Computed values

Calculations on Hf₄CrC₂N₃ in I4mm, #107 with OFR2 (remark: not the ground state; doubtful: the cell isn't fully relaxed) yield a volume of 11.2 Å³/atom. Calculations on Fe₂AgGa₃ in P4/mmm, #123 ((110)-layered antiferromagnetic order) with hybrid DFT (HSE06) yield a volume of 15.0 Å³/atom. In experiments on Ag3AsSe3 (R3c), the volume is 23.06 Å³/atom (diffraction). Calculations on Ag3AsSe3 in R3c with DFT (r2SCAN) yield a volume of 23.9 Å³/atom. Calculations on CrMn2Pt in Fm-3m with DFT (r2SCAN) (remark: doubtful) yield a volume of 15.3 Å³/atom. Calculations on Mn₂Co₃Zn in P3̄m1, #164 with PET-OMat-S (machine-learned potential) yield a volume of 11.3 Å³/atom. With OFR2, we obtain for ScTiCo2 in P4/mmm a volume of 13.9 Å³/atom. With PET-MAD-S 1.6 (machine-learned potential), we obtain for Rh7Sn3 in C2/m (at 6 GPa) a volume of 15.0 Å³/atom. With DFT (r2SCAN), we obtain for Os3Al in Fm-3m a volume of 14.1 Å³/atom. Calculations on CuCr₅Se₈ in F4̄3m, #216 ((001)-plane biaxial strain: -2.4%) with DFT-PBEsol yield a volume of 19.3 Å³/atom. With DFT (r2SCAN), we obtain for MoPd₈ in I4/mmm, #139 a volume of 14.9 Å³/atom. With DFT (r2SCAN), we obtain for Pd₃S in Cmcm, #63 ((010)-plane biaxial strain: -2%) a volume of 15.4 Å³/atom. With DFT (r2SCAN), we obtain for NaLiCa₂Br₆ in R3, #146 a volume of 29.5 Å³/atom. In the lab, Cs2MnBr4 (Pnma) shows a volume of 38.27 Å³/atom (diffraction). With DFT (r2SCAN), we obtain for cesium tetrabromomanganate(II) in I4/mmm, #139 (remark: not the ground state) a volume of 37.3 Å³/atom. With DFT (r2SCAN), we obtain for Co6IrPt in P4/mmm a volume of 12.1 Å³/atom. With DFT-PBEsol, we obtain for LaFeSi in P4/nmm, #129 ((100)-plane biaxial strain: +3%) a volume of 20.0 Å³/atom. Calculations on Ca5Te4Se in C2/m with SevenNet-l3i5 (machine-learned potential) yield a volume of 31.5 Å³/atom. With PET-OMat-S+D3(BJ) (machine-learned potential), we obtain for C2H12F6N2Si in C2/c a volume of 9.3 Å³/atom. Experiment gives unstrained Nb3B4 (Immm) a volume of 10.97 Å³/atom (diffraction). Calculations on Nb3B4 in Immm (+0.8% biaxial strain in the (010) plane) with DFT-PBEsol yield a volume of 10.4 Å³/atom. Calculations on Zn3Ge in P63/mmc with DFT (r2SCAN) yield a volume of 16.0 Å³/atom. With DFT (r2SCAN), we obtain for La₄RuAu₃ in Pmm2, #25 a volume of 26.7 Å³/atom. Calculations on Cu₄BeZnGe₂Se₆Te₂ in Pm, #6 with DFT-PBEsol yield a volume of 22.0 Å³/atom. With DFT-PBEsol, we obtain for Ba₂LaTaO₆ in R3̄, #148 (at a pressure of 6 GPa) a volume of 15.3 Å³/atom. With EAM (force field), we obtain for TaPd₆Al in P4/mmm, #123 (uniaxially strained by +2% along [001]) a volume of 15.5 Å³/atom. Calculations on PbGe₂SSe₂ in Imm2, #44 (at a pressure of 2 GPa) with LAK yield a volume of 26.0 Å³/atom.